Pt3Sb2 (Ibam) by r2SCAN, from the optical spectrum -> free-carrier plasma frequency ωp 3.97 eV
KSrHg2 (Fm-3m) by DFT (r2SCAN) -> energy width of the hyperbolic regime 0.00 eV, C* (CIE L*C*h) 28, CIE L* 88, a* -1, CIELAB b* 28, smallest eigenvalue of the plasma frequency tensor 5.39 eV
K4HfTe3Cl2 (C2/m) by r2SCAN+rVV10 -> crystallographic density Dx 3.99 g/cm3, energy relative to the most stable decomposition products 1 meV atom⁻¹, E_coh 3.67 eV per atom
ZrGa2 (Cmmm) by r2SCAN+rVV10 -> cell volume per atom 17.5 Å³/atom; vs experiment: volume 17.69 Å³/atom (diffraction)
Ca2PtSiI (R3m) by DFT (r2SCAN) -> magnetic moment per atom 0.00 μB/atom
B4SeS3 (R-3m) by r2SCAN+rVV10 -> conduction-band effective mass 0.47 m0
PbGeBr2Cl2 (P21/m) by r2SCAN+rVV10 -> wavenumber of the softest optical phonon 27 cm-1, maximum zone-center phonon frequency with LO-TO splitting 268 cm-1, total hyperbolic bandwidth 178 cm-1, lowest polar transverse optical phonon frequency ωTO 37 cm-1
ThTe2I2 (C2/m) by r2SCAN+rVV10 -> magnetic moment per atom 0.00 μB/atom